Simulation summary

tetragonal La2Ir in I4/mcm / DFT (PBE) / calculated energy band gap 0.00 eV
rhombohedral NaTlO2 in R-3m / DFT (r2SCAN) / calculated energy band gap 1.05 eV
rhombohedral GaAlO3 in R-3 / hybrid DFT (HSE06) / calculated energy band gap 6.05 eV; vs lab value: GaAlO3 (alloy, R-3c): band gap = 6.45 eV (film, XPS energy-loss onset)
CuBS2 in I-42d / DFT (r2SCAN) / calculated energy band gap 1.95 eV; vs lab value: optical gap = 3.61 eV (at an unstated temperature, by diffuse reflectance, on a powder)
Na2ZrTeO6 in P21/c / hybrid DFT (HSE06) / calculated energy band gap 4.61 eV
trigonal Au3ScO6 in P-3m1 / r2SCAN+rVV10 / calculated energy band gap 1.86 eV
orthorhombic U2Fe4GeSi3 in Amm2 / DFT (r2SCAN) / calculated energy band gap 0.00 eV
Pa in Fm-3m / DFT (PBE) / calculated energy band gap 0.00 eV; vs lab value: Pa (I4/mmm): band gap = 0 eV (a metal, no gap)
HgCdO2 in C2/m / hybrid DFT (HSE06) / calculated energy band gap 1.96 eV
InAsO4 in Pnma / DFT (r2SCAN) / calculated energy band gap 2.86 eV
rock-salt BaSe in Fm-3m / hybrid DFT (HSE06) / calculated energy band gap 2.83 eV; vs lab value: band gap = 3.7 eV
rhombohedral LiZnVO4 in R3 / hybrid DFT (HSE06) / calculated energy band gap 5.03 eV
rhombohedral La3Pt9H in R3m, treated as non-magnetic / DFT (r2SCAN) / calculated energy band gap 0.00 eV
tetragonal BiOI in P4/nmm / DD-r2SCANH with spin-orbit coupling / calculated energy band gap 2.22 eV; vs lab value: band gap = 1.76 eV (indirect)
tetragonal Rb3MoHO4 in I4/mcm / hybrid DFT (HSE06) / calculated energy band gap 2.96 eV
rhombohedral KSbF6 in R-3 / DD-RSH-CAM with spin-orbit coupling / calculated energy band gap 12.53 eV